{"formula": "VCo2Si3", "sg": "R3m", "case": "(11-20) surface, 7.5 Å film", "xc": "HSE06", "E_vac − E_F [eV]": 4.81}
{"formula": "tetragonal molybdenum cobalt nickel silicide (MoCoNi₂Si₅)", "sg": "I-4m2, no. 119", "case": "Ti_Mo defect, 1/5 substitution", "xc": "PBEsol", "substitution energy E_sub [eV]": -1.74}
{"formula": "Ta3AsP2", "sg": "P-6m2", "case": "(11-20) surface, 5.0 Å film", "xc": "HSE06", "calculated band-gap energy [eV]": 0.00}
{"formula": "rhombohedral Ba₂Bi₂NiTe₂O₁₂", "sg": "R-3, no. 148", "xc": "N12-SX", "largest atomic spin magnetic moment [μB]": 1.740}
{"formula": "orthorhombic zinc vanadium oxide (ZnVO₃)", "sg": "Cmcm, no. 63", "case": "(010) slab, 5.1 Å slab", "xc": "HSE06", "net magnetic moment μ [μB per atom]": 0.20}
{"formula": "alpha-Cu₃V₂O₈", "case": "C_O defect (site 2 of 4), 1/16 substitution", "xc": "B3LYP", "remark": "doubtful", "calculated max. energy gap near E_F [eV]": 1.776, "experiment": "undoped Cu3V2O8 (P-1): band gap = 2.18 eV (powder, diffuse reflectance)"}
{"formula": "tetragonal titanium platinum phosphide (TiPt₅P)", "sg": "P4/mmm, no. 123", "case": "Cl_P defect, 1/4 substitution", "xc": "SG4", "substitution energy E_sub [eV]": 4.19}
{"formula": "tetragonal WRu₃Al₂ intermetallic", "sg": "P4/mmm, no. 123", "case": "(101) slab, 11.4 Å slab", "xc": "PBEsol", "near-Fermi-level density of states (DOS, window half-width ≈ 0.2 eV) [states/eV per atom]": 0.645}
{"formula": "cubic Ca₃SiO", "sg": "Pm-3m, no. 221", "case": "Bi_Si defect, 1/7 substitution", "xc": "HSE06", "calculated max. energy gap near E_F [eV]": 0.514, "calculated energy gap between occupied and unoccupied states [eV]": 0.000, "experiment": "undoped Ca3SiO (Pnma): band gap = 0.87 eV (powder, diffuse reflectance)"}
{"formula": "monoclinic Sr₅N₂S₂", "sg": "C2/m, no. 12", "case": "(110) slab, 13.4 Å slab", "xc": "PBEsol", "E_surf [J m⁻²]": 0.67}
{"formula": "trigonal tantalum tungsten molybdenum phosphide (Ta₂W₂Mo₃P₇)", "sg": "P3m1, no. 156", "case": "Hf_W defect (site 1 of 2), 1/8 substitution", "xc": "PBEsol", "near-Fermi-level density of states (DOS, window half-width ≈ 0.4 eV) [states/eV per atom]": 0.353}
{"formula": "ThIrBi intermetallic", "case": "(110) thin film, ≈7 Å thick, Th → La substitution at the outermost Th sites", "xc": "optB86b-vdW", "near-Fermi-level density of states (DOS, window half-width ≈ 0.2 eV) [states/eV per atom]": 0.856}
{"formula": "hexagonal barium lanthanum platinum boride (BaLaPt₈B₂)", "sg": "P6/mmm, no. 191", "case": "neutral V_Pt defect (6-fold site), 36 atoms per supercell, pure elements as reference", "xc": "PBEsol", "formation energy E_f [eV]": 0.62}
{"formula": "cubic strontium copper titanium hydride (SrCuTiH₆)", "sg": "F-43m, no. 216", "case": "neutral Ti_Sr defect, 36 atoms per supercell, pure elements as reference", "xc": "PBEsol", "formation energy E_f [eV]": 1.33}
{"formula": "orthorhombic copper tin sulfide (Cu₂SnS₃)", "sg": "Imm2, no. 44", "case": "(010) slab, 11.4 Å slab", "xc": "HSEsol", "remark": "doubtful: this k-mesh is coarse for a metal", "E_vac − E_CBM [eV]": 4.63}
{"formula": "trigonal Rb₂KAt₃", "sg": "P-3m1, no. 164", "xc": "PBEsol", "volume per atom [Å3/atom]": 50.1}
{"formula": "rhombohedral GeI₂", "sg": "R-3m, no. 166", "case": "atomically thin sheet, 1L", "xc": "LDA", "electron band mass [m_e]": 0.22}
{"formula": "tetragonal tin bismuth telluride (Sn₄BiTe₅)", "sg": "I4/m, no. 87", "xc": "PBEsol", "near-Fermi-level density of states (DOS, window half-width ≈ 0.4 eV) [states/eV per atom]": 0.413}
{"formula": "triclinic Mn₁₀FeOs intermetallic", "sg": "P1, no. 1", "xc": "SevenNet-l3i5 (machine-learned potential)", "Voigt–Reuss–Hill shear modulus [GPa]": 94.82, "modulus of elasticity (Hill average) [GPa]": 259.4, "largest normal-mode wavenumber at the simulation cell's Brillouin-zone center [cm⁻¹]": 351.3, "ΔE_mix vs. Cm Mn₅Fe and Cm Mn₅Os [meV atom⁻¹]": -8.009, "Poisson's ratio ν_H in the Hill approximation": 0.368, "aggregate compressional wave velocity V_P [km/s]": 6.816}
{"formula": "tetragonal MnIr₄ intermetallic", "sg": "I4/m, no. 87", "xc": "LDA", "remark": "not the ground state", "net magnetic moment μ [μB per atom]": 0.43}
{"formula": "Ba2AgO6I", "sg": "R-3", "case": "neutral Ag vacancy, 40-atom cell, from the pure elements", "xc": "HSE06", "remark": "doubtful: it includes the strain energy of another functional's geometry", "formation energy E_f [eV]": 1.32}
{"formula": "monoclinic MgZn₅SSe₅", "sg": "Pm, no. 6", "case": "neutral Mg_Zn defect (site 4 of 5), 24 atoms per supercell, pure elements as reference", "xc": "PET-OMAD-S (machine-learned potential)", "formation energy E_f [eV]": -1.01}
{"formula": "orthorhombic Zr₄TiAl₃ intermetallic", "sg": "Fmmm, no. 69", "xc": "r2SCAN", "calculated band-gap energy [eV]": 0.00}
{"formula": "TaNbCAs", "sg": "P-3m1", "case": "Si substituting for As, 1 in 8", "xc": "SevenNet-0 (machine-learned potential)", "substitution energy E_sub [eV]": 0.33}